Calculated properties

Compound & Symmetry & Case & Method & Remark & Result & lab value \\
\hline
Ba$_{2}$Ti$_{6}$O$_{13}$ & C2/m & - & r²SCAN+U & - & G-modulus 70 GPa; modulus of elasticity 178 GPa & - \\
Co4Ta2O9 & P-3c1 & - & r²SCAN+U+rVV10 & - & formation energy -2.16 eV per atom & - \\
low-temperature GeS$_{2}$ & Fdd2 & - & r²SCAN+rVV10 & - & bulk modulus B 23 GPa & GeS2 (amorphous): bulk modulus = 13.5 GPa \\
Ba(N$_{3}$)Cl & P2$_{1}$/m & - & r²SCAN & - & crystal density 3.67 g/cm3; energy above the convex hull of competing phases 15 meV per atom; energy of cohesion 4.61 eV per atom & - \\
Hf$_{2}$AsTe$_{2}$ & R$\bar{3}$m & - & r²SCAN+rVV10 & - & theoretical energy gap 0.00 eV & - \\
Mg$_{2}$ZnS$_{3}$ & Cc & - & Kwant, on bands from HSE06 with spin-orbit coupling & or more & zero-bias tunneling resistance 5 log₁₀ of Ω cm² & - \\
Cd$_{4}$BeS$_{5}$ & I$\bar{4}$ & - & r²SCAN with independent particles and G0W0's gap, where absorption reaches 1 per μm & - & absorption onset (α = 1 μm⁻¹) 2.98 eV & - \\
Ni$_{2}$Pd$_{3}$(100) & C2/c & - & r²SCAN & - & electron work function 4.82 eV & - \\
Ti$_{4}$WIr$_{3}$(114) & I4/mmm & - & r²SCAN & - & electron work function 4.62 eV & - \\
delafossite CuRhO$_{2}$ & R$\bar{3}$m & temperature: 300, mass of: Rh, mass: 69.7 & Boltzmann equation in r²SCAN+U, with Rh's mass set to 69.7 & - & fraction of κ$_{L}$ due to wave-like tunneling at 300 K from the r2SCAN+U Boltzmann transport equation with one element's atomic mass altered 0.09 %; 4ph share of the total scattering rate of heat-carrying phonons at 300 K (r2SCAN+U phonon BTE, mass substitution on one element) 19.5 %; phonon MFP at 50% κ$_{L}$ accumulation at 300 K from the r2SCAN+U BTE with the atomic mass of one element modified 75.4 nm; a-axis lattice thermal conductivity at 300 K (BTE, r2SCAN+U, atomic mass of one element modified) 78.68 W m-1 K-1; b-axis lattice thermal conductivity κ$_{l}$ at T = 300 K from Boltzmann transport theory in r2SCAN+U, with one element assigned a different mass 78.68 W m-1 K-1; lattice thermal conductivity along the c axis at 300 K (BTE, r2SCAN+U, one element's mass altered) 68.32 W m-1 K-1 & - \\
Föppl-structure Li$_{2}$O$_{2}$ & - & - & r²SCAN & - & r2SCAN-BTE κ$_{l}$ ∥ a at 300 K 7.33 W m-1 K-1; phonon thermal conductivity along b at 300 K from r²SCAN Boltzmann transport calculations 7.33 W m-1 K-1; lattice thermal conductivity along [001] at 300 K obtained by solving the BTE with r2SCAN force constants 5.67 W m-1 K-1; phonon MFP at 50% of cumulative κ$_{L}$ at 300 K from the Boltzmann transport equation with r2SCAN 6.5 nm; isotopically pure average lattice thermal conductivity at 300 K (r2SCAN, BTE) 6.85 W m-1 K-1; r2SCAN BTE 4ph share of heat-carrying phonon scattering at T = 300 K 18.0 % & - \\
Ra$_{4}$Bi$_{2}$O & I4mm & - & HSE & - & theoretical direct gap E$_{g}$^dir 1.05 eV & - \\
Ga$_{2}$TeSe$_{2}$ & I4$_{1}$md & - & r²SCAN+rVV10 & - & crystal density 4.99 g/cm3; energy above the convex hull of competing phases -10 meV per atom; energy of cohesion 3.39 eV per atom & - \\
CsAg(SeO4)2 & C2/m & - & perturbation theory (r²SCAN) & - & electronic dielectric constant supplied to AMSET 3.9 & - \\
SrCu$_{2}$GeS$_{4}$ & P3$_{2}$21 & - & r²SCAN & - & cell volume per atom 20.7 A^3/atom & SrCu2GeS4 (P32): volume = 20.81 Å³/atom (diffraction) \\
SrMgZnSn$_{2}$(100) & P4/nmm & - & r²SCAN & - & electron work function 3.75 eV & - \\
HoMgSn & I4/mmm & - & r²SCAN & - & redness minus yellowness (a* − b*) -5.7 & - \\
layered hexagonal MgMoN$_{2}$ & - & - & r²SCAN & - & electron effective mass in the lightest direction 0.43 m₀; vertical energy gap from the conduction band edge to the next band up 0.00 eV; smallest splitting between the lowest and next conduction bands near the conduction band minimum 0.00 eV; energy of the lowest opposite-spin conduction state above the conduction band minimum 0.00 eV; effective hole mass m$_{h}$* along the direction of smallest mass 0.34 m₀; m$_{h}$* along the heaviest direction 1.11 m₀ & - \\
Sc$_{5}$MgIn$_{2}$(111) & Amm2 & - & r²SCAN & - & surface formation energy 1.29 J m⁻² & - \\
Fe$_{5}$Ge(11$\bar{2}$0) & P$\bar{3}$m1 & - & r²SCAN & - & electron work function 4.70 eV & - \\
Y$_{3}$RuCu$_{2}$ & P$\bar{3}$m1 & - & r²SCAN & - & G-modulus 38 GPa; modulus of elasticity 100 GPa & - \\
WO$_{3}$ & P2$_{1}$/c & - & HSE06, on the structure from r²SCANh, of the electrons alone, at long wavelengths & - & n (HSE06) 2.197; Δn (HSE06) 0.240 & WO3 (phase not stated): refractive index = 2.2 (film, at 500 nm, effective index, CVD at 400 C on Si(111), as-deposited, ellipsometry) \\
Li$_{2}$ThCl$_{6}$ & P$\bar{3}$1m & - & r²SCAN & - & G-modulus 15 GPa; modulus of elasticity 38 GPa & - \\
Tm2Ir3Ga9 & Cmcm & - & r²SCAN & - & formation energy -0.72 eV per atom & - \\
Sr$_{2}$W$_{2}$N$_{5}$ & C2/m & - & HSE & - & cell volume per atom 15.5 A^3/atom & - \\
Ge$_{2}$Te$_{3}$ & P$\bar{3}$1m & - & r²SCAN+rVV10 & - & net spin moment 0.00 μB per atom & - \\
GeSiO$_{4}$ & P3$_{1}$21 & temperature: 600, bands: hse06, carriers: electrons, doping: 19 & r²SCAN's bands fitted to HSE06's (with spin-orbit coupling) & - & HSE06+SOC band gap of the bands used 6.45 eV & - \\
Pb$_{2}$HfZrO$_{6}$ & Cm & - & r²SCAN & - & cell volume per atom 14.5 A^3/atom & - \\
MgHgZn$_{2}$Se$_{4}$ & I$\bar{4}$2m & - & r²SCAN+rVV10 & - & crystal density 5.62 g/cm3; energy above the convex hull of competing phases 29 meV per atom; energy of cohesion 2.91 eV per atom & - \\
HgSb$_{2}$(411) & I4$_{1}$22 & - & r²SCAN+rVV10 & - & surface formation energy 0.39 J m⁻² & - \\
Hf$_{3}$TaAl$_{2}$C$_{2}$ & P3m1 & - & r²SCAN with the coupling to phonons & - & γ (r2SCAN) 8.70 mJ/(mol K²) & - \\
YSbTe & Pnma & - & r²SCANh & - & formation energy -1.30 eV per atom & - \\